{"compound": "ordered TiGe0.125Si0.875", "space_group": "No. 2", "method": "r²SCAN", "average volume per atom [Å^3/atom]": 14.9}
{"compound": "Ti2NbB4", "space_group": "No. 71", "method": "r²SCAN", "average volume per atom [Å^3/atom]": 9.9}
{"compound": "Sc2Fe3Si", "space_group": "P63/mmc", "method": "r²SCAN", "average volume per atom [Å^3/atom]": 14.5}
{"compound": "Ba3Ta2O8", "space_group": "No. 166", "method": "r²SCAN", "average volume per atom [Å^3/atom]": 17.5}
{"compound": "Hf2N", "space_group": "P42/mnm", "method": "r²SCAN", "average volume per atom [Å^3/atom]": 15.4}
{"compound": "NaNb6Te8", "space_group": "No. 147", "method": "r²SCAN", "average volume per atom [Å^3/atom]": 24.7}
{"compound": "rock-salt HfN", "space_group": "Fm-3m", "measured": "volume = 11.53 Å³/atom (diffraction)", "method": "r²SCAN", "average volume per atom [Å^3/atom]": 11.6}
{"compound": "sanmartinite (zinc tungstate)", "measured": "volume = 11.07 Å³/atom (293 K, diffraction)", "method": "r²SCAN", "average volume per atom [Å^3/atom]": 11.0}